DFT results

SevenNet-0 (machine-learned potential) gives HfSi2C3 (P63mc) a volume per atom of 12 Å^3/atom.
In the lab, unstrained LaN (Fm-3m) shows a density of 6.73 g/cm³. PBEsol gives rock salt LaN (Fm-3m) (uniaxial strain ε = +2.4% along [001]) a theoretical density of 6.947 g/cm³, an average nearest-neighbor distance of 2.608 Å, a shortest bond length from N to its first coordination sphere of 2.608 Å, a first-shell N bond distance (max.) of 2.687 Å and a strain averaged over the two transverse directions of -0.612 %.
PBE gives LiSn3O4 (Cmmm) (at 20 GPa) a volume per atom of 12 Å^3/atom.
PBEsol gives CdZnSe2 (P-4m2) a volume per atom of 25 Å^3/atom.
MACE-MPA-0 (machine-learned potential) gives hexagonal intermetallic Li2MgPb (P63/mmc) a bulk modulus B of 29 GPa.
SevenNet-l3i5 (machine-learned potential) predicts that hexagonal potassium molybdenum silver carbide (KMo2AgC2) (P-6m2) (uniaxial strain ε = -0.75% along [0001]) has a total energy per atom referenced to zero strain of 0.424 meV/atom and a uniaxial stress (tension positive) of -1.115 GPa.
SCAN predicts that orthorhombic intermetallic Mn6Pt5Ni (Pmmm) has an average DOS within approximately ±0.4 eV of the Fermi level of 0.282 states/eV per atom, a spin polarization near EF of 1.95 % and a maximum site-projected spin moment of 4.094 μB.
PBE gives tetragonal potassium lead tin bromide (K2PbSnBr6) (P4/mmm) (in the K2PbSnI6 lattice) a hole effective mass (harmonic mean over directions) of 0.230 m_e.
r2SCAN predicts that NiAl5 (C2/m) has a unit cell dimension a of 4.703 Å, a lattice parameter b of 8.291 Å, a cell length c of 4.731 Å, a theoretical density of 3.703 g/cm³, an average nearest-neighbor distance of 2.695 Å and a ∠(a, c) of the conventional cell of 109.7 °.
GFN1-xTB (tight binding) predicts that trigonal indium gallium aluminum arsenide (InGaAlAs3) (P3m1) has a stiffness matrix element C44 of 12.63 GPa, a VRH Poisson's ratio of 0.367, an empirically predicted hardness HV of 2.659 GPa, a polycrystalline longitudinal elastic wave velocity vl of 4.071 km/s, an aggregate shear-wave velocity VS of 1.865 km/s and a Debye temperature derived from elastic moduli of 217.4 K.
PBE gives Tl2SnCl6 (Fm-3m) (-0.8% biaxial strain in the (110) plane) a theoretical density of 4.573 g/cm³, an average nearest-neighbor distance of 2.721 Å, a shortest bond length from Tl to its first coordination sphere of 3.603 Å, a first-shell Tl bond distance (max.) of 3.660 Å and a relative change in the (110) interplanar spacing of 0.704 %.
PBEsol predicts that a free-standing 2D crystal of MoSeTe (remark: doubtful) has an average DOS within approximately ±0.2 eV of the Fermi level of 0.220 states/eV per atom.
In experiments on YScO3 (amorphous), the band gap is 6.0 eV (film). MS2 predicts that trigonal yttrium scandium oxide (YScO3) (P3m1) (in the InScO3 lattice) has a calculated Eg of 4.3 eV.
LDA predicts that trigonal vanadium tin platinum selenide (VSnPtSe6) (P3m1) (uniaxial strain ε = +1.5% along [11-20]) has an average DOS within approximately ±0.2 eV of the Fermi level of 0.389 states/eV per atom, a spin polarization near EF of 71.84 % and a maximum site-projected spin moment of 1.561 μB.
Stillinger-Weber (force field) predicts that a free-standing 2D crystal of W2S3Se (strained +1% along both in-plane axes) has a total energy per atom referenced to zero strain of 2.751 meV/atom and an avg. in-plane σ2D (tension > 0) of 1.478 N/m.
SevenNet-l3i5+D3(BJ) (machine-learned potential) predicts that trigonal hafnium zirconium sulfide (HfZrS4) (P-3m1) (+4.5% biaxial strain in (0001), no Poisson relaxation) (remark: without LO-TO splitting) has a highest phonon wavenumber at q = 0 (without LO–TO splitting) of 331 cm-1.
LAK gives tetragonal strontium lead ruthenium oxide (SrPbRu2O6) (P4/mmm) a spin polarization near EF of -67.06 % and a maximum site-projected spin moment of 1.450 μB.
PBE predicts that MoAg (Cmmm) (+2% uniaxial strain along [001]) has an average DOS within approximately ±0.2 eV of the Fermi level of 0.681 states/eV per atom and an avg. Fermi velocity vF of 5.568 10⁵ m/s.
PBEsol gives tetragonal intermetallic Hf2Ni2Al (P4/mbm) (+1.6% equibiaxial strain in (001)) an average DOS within approximately ±0.2 eV of the Fermi level of 0.602 states/eV per atom.
MACE-MPA-0 (machine-learned potential) predicts that monoclinic SnGe6Pb (Pm) (+1% equibiaxial strain in (100)) has a volume per atom of 27 Å^3/atom.
Experimentally, HfSiO4 (I41/amd) has a formation enthalpy of -2050 kJ/mol (powder, 298 K, drop solution calorimetry). revTPSS predicts that monoclinic HfSiO4 (P2) (remark: doubtful: it includes the strain energy of another functional's geometry) has a heat of formation of -3.0 eV atom⁻¹.
In the lab, unstrained Mn3SnN (Pm-3m) shows an ordered moment of 2.5 μB (powder, for Mn, 250 K, neutron diffraction). LDA gives rhombohedral manganese tin nitride (Mn3SnN) (R-3m) (+2.4% equibiaxial strain in (0001)) an average DOS within approximately ±0.4 eV of the Fermi level of 0.627 states/eV per atom and a maximum site-projected spin moment of 3.090 μB.
r2SCAN predicts that TaNb3C2N2 (Pmm2) (+1.5% biaxial strain in the (001) plane) has a unit cell dimension a of 2.906 Å, a lattice parameter b of 6.108 Å, a cell length c of 5.146 Å, a theoretical density of 9.304 g/cm³, an average nearest-neighbor distance of 2.252 Å and a shortest bond length from Nb to its first coordination sphere of 2.241 Å.
r2SCAN gives rhombohedral scandium indium aluminum oxide (Sc2InAlO6) (R3) a CBM effective mass of 0.52 m_e.